With OFR2, we obtain for Al5Si [Cmmm] a ΔE_f of 0.09 eV atom⁻¹. With optPBE-vdW, we obtain for SnHfSiGeO7 [P1] (remark: doubtful: the cell and its end members may not have kept one structure) an enthalpy of mixing ΔH_mix from the C2 end members SnHfGe2O7 and SnHfSi2O7 of 3.484 meV/atom. Calculations on ZnSc2In [Cmcm] with HSE yield a ΔE_f of -0.45 eV atom⁻¹. Calculations on Ta4NbW [C2/m] (+1.6% biaxial strain in the (010) plane) with optB86b-vdW yield a density of electronic states g(E) within roughly 0.2 eV on either side of the Fermi level of 1.196 states/eV per atom. With optPBE-vdW, we obtain for GaGe [Cm] (remark: doubtful: it includes the strain energy of another functional's geometry) a ΔE_f of 0.12 eV atom⁻¹. With SOGGA, we obtain for InAl3As4 [P3m1] an atomic volume of 24.0 A^3/atom. With r²SCAN, we obtain for L12 Fe3Pt (ε_biax = -2.4% in the (110) plane) an atomic volume of 13.0 A^3/atom. Experimentally, unstrained Fe3Pt (Pm-3m) has a volume of 12.97 Å³/atom (diffraction). With Tersoff (force field), we obtain for zinc(II) oxide (ZnO) (shear strain of +3% between the [0001] and [11-20] directions) an energy difference ΔE with respect to the unstrained lattice of 1.407 meV/atom and a shear stress τ of 1.235 GPa. With r2SCAN-L, we obtain for K3Ag3Bi2 [R-3m] an atomic volume of 32.2 A^3/atom. With DFT-LDA, we obtain for YIn3Sc4Te4 [I4mm] (remark: doubtful: it includes the strain energy of another functional's geometry) an enthalpy of mixing ΔH_mix from the P4/nmm end members YScTe and InScTe of 50.66 meV/atom. With HISS, we obtain for LaNi2Ga [R-3m] (same cell size and shape as LaNi2Si) (remark: doubtful: the average over energy may be far from the value at the Fermi level itself, and can even change the other way) a density of electronic states g(E) within roughly 0.2 eV on either side of the Fermi level of 0.590 states/eV per atom. With WC, we obtain for niobium monoxide (NbO) [R-3m] (same cell size and shape as VO) a density of electronic states g(E) within roughly 0.2 eV on either side of the Fermi level of 0.368 states/eV per atom and a mean magnitude of the group velocity on the Fermi surface of 8.934 10⁵ m/s. With MACE-MPA-0 (machine-learned potential), we obtain for GeSi3 [I-42d] (-1.5% uniaxial deformation along [100]) an energy difference ΔE with respect to the unstrained lattice of 1.185 meV/atom and a stress along the uniaxial loading direction (positive for tension) of -1.180 GPa. Calculations on FeRu2Al [R-3m] with MS2 yield a calculated E_g of 0.00 eV. With r²SCAN, we obtain for Cd2SSe [Pmc21] a ρ_calc of 5.148 g/cm^3, an average nearest-neighbor distance ⟨d_NN⟩ of 2.574 Å, a lattice constant a of 4.252 Å, a unit-cell edge length b of 7.361 Å, a unit-cell parameter c of 6.922 Å and a mean Cd-site bond distance (CN = 4) of 2.602 Å. Calculations on ZrTi2Cu [P4/mmm] with GGA-PBEsol (remark: without LO-TO splitting) yield a maximum zone-center phonon frequency (no LO-TO splitting) of 239 cm^-1. With HSE, we obtain for CdBe2S2Se [Imm2] (+0.8% uniaxial deformation along [100]) a calculated E_g of 2.74 eV. With GGA-PBEsol, we obtain for RbZnSb [F-43m] a ΔE_f of -0.01 eV atom⁻¹. With GGA-PBEsol, we obtain for WAl3 [Pmm2] a density of electronic states g(E) within roughly 0.2 eV on either side of the Fermi level of 0.347 states/eV per atom, a mean magnitude of the group velocity on the Fermi surface of 5.263 10⁵ m/s, a Drude plasma energy ħω_p averaged over directions of 4.510 eV and a direction-averaged ρλ of 14.89 10⁻¹⁶ Ω m². Calculations on γ-Nb4N3 with WC yield a density of electronic states g(E) within roughly 0.2 eV on either side of the Fermi level of 0.400 states/eV per atom. Calculations on lead(IV) sulfide (PbS2) [I4/mcm] with PET-OMAD-S (machine-learned potential) yield an atomic volume of 23.0 A^3/atom. With r2SCANh, we obtain for ScAlN2 [P-4m2] (at 4 gigapascals) a calculated E_g of 3.20 eV. With HISS+SOC, we obtain for Mg3AlGaSe6 [R3m] (+3% uniaxial deformation along [1-100]) a calculated E_g of 0.72 eV. Calculations on MgSc2GeO6 [P-3m1] (ε_biax = +0.8% in the (0001) plane) with DFT-LDA yield an energy difference ΔE with respect to the unstrained lattice of 0.891 meV/atom and an avg. in-plane stress (+ = tension) of 1.603 GPa. Calculations on AgCuHgGeSe4 [I-4] (-1% biaxial strain in the (100) plane) with GGA-PBEsol yield a lowest zone-center optical phonon frequency (negative if imaginary) of 22.46 cm^-1. With WC, we obtain for RaSrSTe [R3m] a CBM effective mass of 0.41 m_e. With GGA-PBEsol, we obtain for HgMn3S2Te2 [Cm] a largest local spin magnetic moment μ_spin of 3.963 μ_B. With TPSSh, we obtain for zinc-blende ZnS [F-43m] (shear strain of +3% between the [110] and [001] directions) a calculated E_g of 2.98 eV. As measured, unstrained ZnS (sphalerite, F-43m) has a band gap of 3.7 eV (0 K). With GGA-PBEsol, we obtain for Mg8NiRh3 [C2/m] a density of electronic states g(E) within roughly 0.4 eV on either side of the Fermi level of 0.345 states/eV per atom, a G_H of 43.35 GPa, an isotropic Young's modulus in the Voigt–Reuss–Hill (VRH) scheme of 106.6 GPa, a highest Γ-point phonon frequency of the simulation cell of 322.4 cm^-1, an enthalpy of mixing ΔH_mix from the I4/mmm end members Mg2Rh and Mg2Ni of -3.240 meV/atom and a Poisson's ratio (Voigt–Reuss–Hill average) of 0.230. Calculations on Zr3TiN2 [Amm2] with PBEsol+DMFT yield a maximum dynamically screened moment of a d shell in the paramagnetic state of 0.092 μ_B, a max. d-shell μ_inst of 1.491 μ_B and a QP mass enhancement of 1.050. With MACE-MPA-0 (machine-learned potential), we obtain for EuVNiAs2 [I-4m2] (remark: doubtful: it relaxed to a cell whose proportions differ from the given one's by over 8%) a bulk modulus B_0 of 65 GPa. Calculations on In4Sn4BiSb3 [P-43m] with HSE (remark: doubtful) yield a density of electronic states g(E) within roughly 0.4 eV on either side of the Fermi level of 0.418 states/eV per atom.